PBEsol predicts that a film, in (110) orientation, of MnNi$_{3}$Ga intermetallic (about 8 Å thick (on the ordered crystal's own axes)) has a DOS within ~0.2 eV of E$_{F}$ of 0.888 states/eV per atom, a spin polarization P close to the Fermi level of -6.98 % and a largest on-site spin moment of 3.489 Bohr magnetons.
HSE06+D3(BJ) predicts that a 2D form of HfVSnS$_{6}$ (hafnium vanadium tin sulfide) (Cm, monoclinic) (2 layers) (remark: doubtful) has an IP of 6.95 eV.
r2SCAN gives ordered In$_{0.8}$Al$_{0.2}$As$_{0.1}$P$_{0.1}$Sb$_{0.8}$ (C222, orthorhombic) a hole effective mass m$_{h}$* harmonically averaged over directions of 0.064 m0 and a formation energy referenced to the I-4m2 phases of In$_{4}$AlPSb$_{4}$ and In$_{4}$AlAsSb$_{4}$ of -0.389 meV per atom.
HSE06+D3 predicts that a sheet of MoSTe (Pmmn) (2 layers) has an IP of 5.40 eV.
optB88-vdW predicts that the (110) face of IrPdCuGa intermetallic (F-43m, cubic) (4.2 Å film) has an E$_{vac}$ − E$_{F}$ of 5.17 eV.
r2SCAN predicts that a neutral indium interstitial in Y$_{6}$PdIn$_{2}$ intermetallic (P-62m, hexagonal) (27-atom cell) has a DOS within ~0.4 eV of E$_{F}$ of 0.949 states/eV per atom.
HSE12s predicts that a 2D form of I$_{7}$Nb$_{3}$Te (P3m1, trigonal) (1 layer) (remark: doubtful) has a CBM depth below vacuum of 3.91 eV.
MS1 gives a neutral Ba vacancy in Ba2GeTe5 (Cm) (32-atom cell) a DOS within ~0.4 eV of E$_{F}$ of 0.340 states/eV per atom.
TM predicts that iridium-site nickel (next to 12 Ir) in RuIr intermetallic (P-6m2, hexagonal) (25% Ni) (remark: doubtful: the average over energy may be far from the value at the Fermi level itself, and can even change the other way) has a DOS within ~0.4 eV of E$_{F}$ of 0.997 states/eV per atom.
r2SCAN gives gallium-site zinc in BaAgGaGe$_{2}$ (barium silver gallium germanide) (I-4m2, tetragonal) (1 in 5) a DOS within ~0.4 eV of E$_{F}$ of 0.250 states/eV per atom.
vdW-DF3-opt2 predicts that a neutral Zr-on-Bi antisite in Sc2Zr2BiAs (I4mm) (30-atom cell) has a DOS within ~0.4 eV of E$_{F}$ of 0.906 states/eV per atom.
PBEsol gives MgZnSi2As4 (Ama2) a theoretical bandgap of 0.00 eV.
PBEsol gives Ti$_{5}$Sb$_{3}$ (titanium antimonide) (I4/mcm, tetragonal) a mean atomic volume of 18.2 Å³ per atom. As measured, Ti5Sb3 (Pnma) has a volume of 19.00 Å³/atom (diffraction).
optB88-vdW predicts that RhPoBr (C2/m) (remark: without LO-TO splitting) has a highest-frequency Γ mode without LO–TO splitting of 199 1/cm.
HSE06 predicts that a neutral O vacancy (next to 2 Ge and 1 Pd) in a sheet of Pd2GeO6 (27-atom cell) (remark: doubtful) has an IP of 7.80 eV.
AM05 predicts that W has a DOS within ~0.4 eV of E$_{F}$ of 0.531 states/eV per atom.
HISS gives the (100) face of Co$_{2}$Ni$_{8}$Zn intermetallic (C2/m, monoclinic) (18.2 Å film) (remark: doubtful: the cells may be in different spin or electronic states, so their differences needn't come from the stated change) a net magnetization of 0.95 μ_B/atom.
MS-PBEl gives the neutral rhodium vacancy in Rh$_{2}$PtSn intermetallic (P4/mmm, tetragonal) (32-atom cell) a DOS within ~0.4 eV of E$_{F}$ of 0.776 states/eV per atom.
r2SCAN+rVV10 predicts that a neutral O interstitial in ScZrRuGa (P4mm) (32-atom cell, from the pure elements) has a formation enthalpy of -3.49 eV.
PET-MAD-S 1.6 (machine-learned potential) gives a 2D form of Sb$_{3}$Se$_{4}$ (C2/m, monoclinic) (1 layer) (remark: doubtful: it includes the strain energy of another functional's geometry) a heat of formation of -0.13 eV per atom.
HSE06 predicts that CsRb2Ag3BiSb (R3m) has a Debye temperature Θ$_{D}$ from the average sound velocity of 123.2 K.
PBEsol gives copper-site gold in TiCoNiCu intermetallic (Pmmm, orthorhombic) (1 in 8) a DOS within ~0.4 eV of E$_{F}$ of 0.463 states/eV per atom.
HSE06 predicts that the (100) face of CdSn$_{4}$Te$_{5}$ (cadmium tin telluride) (I4, tetragonal) (9.8 Å film) has a theoretical bandgap of 0.42 eV.
WC predicts that the (11-20) face of KMnVF$_{6}$ (potassium manganese vanadium fluoride) (P312, trigonal) (8.2 Å film) has a largest on-site spin moment of 4.603 Bohr magnetons.